Computed values

DFT-HSE06 predicts that ZnMoO4 in P-1 has an electronic permittivity of 3.25, a lowest optical vibration at Γ of 48 cm⁻¹ and a highest vibration at Γ, with the longitudinal shift of 1039 cm⁻¹. r2SCAN+rVV10 predicts that palmierite-type Ba₃O₈P₂ has a density of 5.31 g/cm³, an energy above competing phases of -163 meV/atom and a cohesive energy of 6.03 eV/atom. Experimentally, it has a density of 5.25 g/cm³. DFT-r2SCAN predicts that Ag₈Al₄Sr in I4/mmm has an energy of formation of -0.18 eV/atom. r2SCAN+rVV10 gives the (010) surface of MgTe₃Zn₂ in Cc a surface energy of 0.44 J/m2. r2SCAN, static, by perturbation theory predicts that F₃GeTl in P1 has a powder's static d of 4.32 pm/V and a largest static d for like polarisations of 9.82 pm/V. DFT-HSE06 gives Li2ZnGeO4 in Pc a theoretical least direct gap of 5.09 eV. r2SCANh predicts that Ga₂InTe₃ in C2/m has an energy of formation of -0.47 eV/atom. Meep, on r2SCAN predicts that Ir₂MgW in P4/mmm has a wire-grid extinction ratio at 365 nm of 33.6 dB and a wire-grid transmittance at 365 nm of 66 %. DFT-r2SCAN gives double perovskite CoIrLa₂O₆ a volume of 12.4 Å³/atom. DFT-HSE06 predicts that In₂MgS₄ in P4₁22 has a theoretical least direct gap of 2.24 eV. DFT-r2SCAN predicts that CaCu9Ga4 in I4/mcm has a volume of 14.1 Å³/atom. DFT-r2SCAN predicts that Ag₆CdMg in Pmm2 (spin-orbit: if heavy) has a phonon-limited resistivity at 300 K along the best direction in r2SCAN, with any correction for spin-orbit coupling of 3.02 μΩ cm, a ratio of the highest to the lowest resistivity by direction in r2SCAN, with any correction for spin-orbit coupling of 1.37, a phonon-limited resistivity at 77 K by Ziman's formula in r2SCAN, with any correction for spin-orbit coupling of 0.71 μΩ cm, a rise of the phonon-limited resistivity with temperature at 300 K in r2SCAN, with any correction for spin-orbit coupling of 0.348 % per K, a Drude lifetime of the electrons at 300 K of 21.0 fs and a plasma energy in r2SCAN of 8.06 eV. DFT-PBEsol gives the (122) surface of Cu6Zn2Ge in P-1 a work function of 4.81 eV. DFT-r2SCAN gives alpha-Zn2V2O7 in C2/c a volume of 13.2 Å³/atom. As measured, Zn2V2O7 (C2/m) has a volume of 12.71 Å³/atom (diffraction). r2SCAN+rVV10 gives the (112) surface of La₂MgSb₄ in P4̄m2 a surface energy of 0.83 J/m2. DFT-r2SCAN gives CaNiSn₃ in Cmmm a net moment of 0.00 μB/atom.